Within PET-OMat-S (machine-learned potential), LuCoIrGe2 [I-4m2] is found to have an elastic stiffness constant C44 of 61.00 GPa, a Hill-averaged Poisson ratio of 0.307, a longitudinal sound speed in the polycrystalline material of 4.456 km s⁻¹, a v_t (polycrystal) of 2.352 km s⁻¹ and a Debye characteristic temperature from elastic data of 306.9 K.

GeSiO4 [Cmmm] (-3% (001) biaxial strain, out-of-plane dimension fixed) was studied in r2SCAN, where its strain-induced change in total energy equals 33.50 meV/atom and its avg. in-plane stress (+ = tension) equals -21.95 GPa.

Within PET-OMAD-S (machine-learned potential), WPd2 [I4/mmm] is found to have a formation energy of 0.03 eV atom⁻¹.

Within optB88-vdW, CdI2-type SiS2 [P-3m1] (+1% uniaxial strain along [11-20]) is found to have a lowest zone-center optical phonon frequency (negative if imaginary) of 223.4 cm⁻¹.

Within SCAN+rVV10, Ag3Sn [I4/mmm] is found to have a density of states within about 0.2 eV of the Fermi energy of 0.275 states/eV per atom and a mean Fermi velocity ⟨v_F⟩ of 9.509 10⁵ m/s.

Within PBEsol, ZrCoNiZn [F-43m] (+0.5% uniaxial strain along [111]) is found to have a lowest zone-center optical phonon frequency (negative if imaginary) of 156.1 cm⁻¹.

Within HSEsol+SOC, 1T-SiTe2 [P-3m1] (on the lattice of AsTe2) is found to have a density of states within about 0.2 eV of the Fermi energy of 0.489 states/eV per atom.

Within HISS+SOC, Ga5P4Sb [R3m] is found to have a calculated band gap E_g of 0.72 eV.

Within GW (G0W0@r2SCAN), RbNaTe [P4/nmm] is found to have a calculated smallest valence-to-conduction band gap at the same k-point of 3.645 eV.

Within PET-MAD-S 1.6+D3(BJ) (machine-learned potential), MgCu2SnSeTe3 [Cm] is found to have a K_0 of 51 GPa.

Within PET-MAD-S 1.6 (machine-learned potential), BiTeF [P6_3mc] is found to have an atomic volume of 28.0 Å³ per atom.

AgAl7 [P4/mmm] was studied in EAM (force field), where its lowest zone-center optical phonon frequency (negative if imaginary) equals 95.89 cm⁻¹.

Li2CdI4 [C2/m] was studied in PET-OMat-S (machine-learned potential), where its atomic volume equals 35.7 Å³ per atom.

TlBiS2 (thallium bismuth disulfide) [R3m] (constrained to the TlBiSe2 lattice) was studied in HISS (remark: without LO-TO splitting), where its highest-frequency Γ mode without LO–TO splitting equals 239 cm⁻¹.

Within rigid-ion Morse (force field), cubic zirconium(IV) oxide is found to have a ΔE relative to P42/nmc of 0.000 meV/atom.

Within DD-r2SCANH, BaSr2Zn3O6 [C2] (pressurized to 1.5 GPa) is found to have a calculated smallest valence-to-conduction band gap at the same k-point of 5.080 eV.

Ga2SnPbSe2 [R3m] was studied in rVV10 (remark: doubtful: the cells may differ in a second way, such as a distortion that only some of them made, so their differences needn't come from the stated change; without LO-TO splitting), where its highest-frequency Γ mode without LO–TO splitting equals 245 cm⁻¹.

KLi2Bi [R-3m] was studied in PBEsol, where its mass density equals 3.804 g/cc, its mean nearest-neighbor separation equals 2.938 Å, its unit-cell parameter a equals 4.821 Å, its lattice parameter c equals 17.05 Å and its mean distance between the bismuth site and the 6 closest atoms equals 2.820 Å.

Within SG4, beta-CoGa (-1% axial strain in the [001] direction) is found to have an atomic volume of 11.5 Å³ per atom. Measurements on unstrained CoGa (Pm-3m) find a volume of 11.92 Å³/atom (diffraction).

GaNbO4 (gallium orthoniobate) [F-43m] (under uniaxial strain of +1.5% in the [110] direction, other dimensions fixed) was studied in r2SCAN (remark: without LO-TO splitting), where its highest-frequency Γ mode without LO–TO splitting equals 1009 cm⁻¹.

Within r2SCANh, InAlP2 [P-4m2] is found to have a calculated band gap E_g of 2.25 eV. As measured, Al0.5In0.5P (alloy, F-43m) has a smallest direct gap of 2.69 eV (film, 5 K).

Cu2ZnAsS4 [I-42m] was studied in PBEsol (remark: doubtful), where its bulk resistivity at room temperature equals 153.4 μΩ·cm.

CsRb5Au2C8N8 [P1] was studied in HISS+SOC (remark: doubtful: the cell isn't fully relaxed), where its electron effective mass m* equals 1.32 m₀.

Nb3Se2Te4 [P3m1] was studied in optB88-vdW (remark: without LO-TO splitting), where its highest-frequency Γ mode without LO–TO splitting equals 258 cm⁻¹.